crystal, symmetry, system, functional, remark, calculated band gap E_g [eV], measured
Zn₂Hg₂SSe₂Te, "Pmm2, no. 25", -, PBEsol, -, 0.0, -
AlBP2, R3m, +1% uniaxial strain along [0001], r2SCANh, -, 1.3, -
wurtzite AlN, P63mc, -2% uniaxial strain along [0001], DD-r2SCANH, -, 6.5, "unstrained AlN (2H, P63mc): band gap 6.2 eV (300 K)"
AgNCO, "Cmcm, no. 63", -, rVV10, doubtful: it relaxed to a cell whose proportions differ from the given one's by over 8%, 1.9, optical gap 4.0 eV (optical)
CdHgZn₂Te₄, "P-42m, no. 111", -, HSE06, -, 1.3, -
Ti₂PtAg, "P4/mmm, no. 123", -, HISS, -, 0.0, -
CsHO, "Cmc2₁, no. 36", "(001) biaxial strain, ε_∥ = +3%, ε_⊥ = 0", DD-r2SCANH, -, 7.3, -
NiPtBr6, R-3, -, HSEsol, not the ground state, 1.6, -
ZrMoW₂N₂, "Amm2, no. 38", -, optB86b-vdW, -, 0.0, -
Al₅C₃N, "P6₃mc, no. 186", "(0001) biaxial strain, ε_∥ = +2%, ε_⊥ = 0", HSE06, -, 1.8, "unstrained Al5C3N (alloy, P63/mmc): band gap 2.2 eV"
Sn4GeSi3, R3m, -, PBEsol, -, 0.0, -
TiRh₃, "R-3m, no. 166", -, HSE12s, -, 0.0, "TiRh3 (Pm-3m): band gap 0 eV (a metal, no gap)"
AlHI, "Immm, no. 71", with the lattice vectors of InHI, evGW0@PBEsol, -, 2.3, -
zirconium tritelluride, "P2₁/m, no. 11", -, HSE06+D3(BJ), -, 0.0, "band gap 0 eV (monoclinic, a metal, no gap)"
Ag4OSe, P4mm, -, HSE06, -, 1.8, -
lead zirconate, "R3c, no. 161", -, PBEsol, -, 2.9, -